Computed values

Experiment gives Mo2Se3Te (alloy, P63/mmc) an optical gap of 1.42 eV (1 layer, photoluminescence peak). PBE+D3(BJ) predicts that Mo2Se3Te (space group P3m1) (-1% biaxial strain in the (0001) plane) has a calculated minimum direct band gap of 1.227 eV.
DFT (PBEsol) gives the platinum nickel sulfide PtNiS2 (space group No. 47) (+1.5% (001) biaxial strain) a lattice parameter a of 3.299 Å, a lattice constant b of 3.542 Å, a unit-cell edge length c of 5.829 Å, a density of 7.750 g cm⁻³, an average nearest-neighbor distance ⟨d_NN⟩ of 2.209 Å and a shortest Ni–X distance (X in the first shell) of 2.171 Å.